| compound | space group | case | functional | remark | result | observed |
|---|---|---|---|---|---|---|
| ScGeBiTe4 | R3m, no. 160 | two-dimensional (2D) nanosheet, layer count 1 | rev-vdW-DF2 | doubtful | IP 5.9 eV | - |
| CdHg6Se2Te5 | R3m, no. 160 | - | DFT (PBE) | - | enthalpy of formation -0.2 eV atom⁻¹ | - |
| ω-zirconium | P6/mmm, no. 191 | (0001) face, 8.3 Å thick film | rVV10 | - | WF 3.8 eV | Zr (P63/mmc): work function = 4.2 eV |
| NiFe | Pmma, no. 51 | (0 0 1) face, 12.9 Å thick film | r2SCAN meta-GGA | - | mean distance to the closest neighbouring atom 2.445 angstrom; distance between the top and bottom atomic planes of the slab 11.18 angstrom; minimum interatomic distance 2.410 angstrom | - |
| CdMnCl4 | - | two-dimensional (2D) nanosheet | DFT (PBEsol) | - | IP 6.3 eV | - |
| TlI | Fm-3m | (001) surface, 10.7 Å film | DFT-LDA | doubtful: it includes the strain energy of another functional's geometry | E_surf 0.1 J/m² | - |
| Td-tungsten telluride | - | two-dimensional (2D) nanosheet, 2 monolayers | r²SCAN+D3(BJ) | - | WF 4.6 eV | WTe2 (Pmn21): work function = 4.9 eV ((001) face, laser ARPES) |
| zinc-blende silicon carbide | - | - | PET-MAD-S 1.6 (machine-learned potential) | - | compression modulus 204 GPa | bulk modulus = 227 GPa (3C, Raman) |
| ordered W0.6Mo0.4 | C2/m, no. 12 | (1 1 0) face, 12.6 Å thick film | PBE+rVV10L | - | density of electronic states g(E) within roughly 0.2 eV on either side of the Fermi level 0.734 states/eV per atom | - |
| Al2CS | R3m, no. 160 | (11-20) face, 8.5 Å thick film | DFT-LDA | - | WF 3.9 eV | - |
| ordered Ge0.5Si0.5O2 | P21212, no. 18 | (0 1 0) face, 7.0 Å thick film | HSE06@PBE | - | IP 8.5 eV | - |
| α-aluminum | - | - | DFT (PBEsol) | - | density of electronic states g(E) within roughly 0.4 eV on either side of the Fermi level 0.407 states/eV per atom; ħω_p (directional average) 12.48 eV; direction-averaged resistivity scaling figure of merit (ρ0λ) 5.007 10⁻¹⁶ Ω m² | plasma energy = 15.3 eV (Drude fit to optical data), product of resistivity and mean free path = 7.6 10⁻¹⁶ Ω m² (single crystal, by Fuchs' model, residual resistivity against thickness) |